Calculated properties

* Sc8InGaAl2N12 [P-1], -3% biaxial strain in the (001) plane: PBE (remark: without LO-TO splitting) ω_max(Γ) 726 cm-1
* ScAl2BiO6 [R3]: PBE volume per atom 10.8 A^3/atom
* Mo4SSe7 [Pm], +1.5% biaxial strain in the (001) plane: GFN1-xTB (tight binding) (remark: doubtful: it relaxed to a cell whose proportions differ from the given one's by over 8%) volume per atom 20.5 A^3/atom
* Ti2PtPdSi4 [Pm], +2% uniaxial strain along [010]: r²SCAN distance from titanium to the furthest atom in its first coordination sphere 2.827 Å, strain averaged over the two transverse directions -0.795 %
* Ba2PbAs2 [Cmc21]: WC calculated electronic band gap 0.20 eV
* HgZn5Se6 [Pm], -1% biaxial strain in the (001) plane: Stillinger-Weber (force field) strain-induced change in total energy 1.740 meV per atom, mean in-plane normal stress in the tension-positive convention -1.181 GPa
* ZnTe (zinc telluride) [P6422]: MACE-MPA-0 (machine-learned potential) volume per atom 26.6 A^3/atom; vs expt.: ZnTe (F-43m): volume 28.22 Å³/atom (diffraction)
* Si2P2O [Cmc21], +2% biaxial strain in the (001) plane, other dimensions held: PBE+D4 hole effective mass (harmonic mean over directions) 0.729 m_e, strain-induced change in total energy 5.263 meV per atom, mean in-plane normal stress in the tension-positive convention 2.446 GPa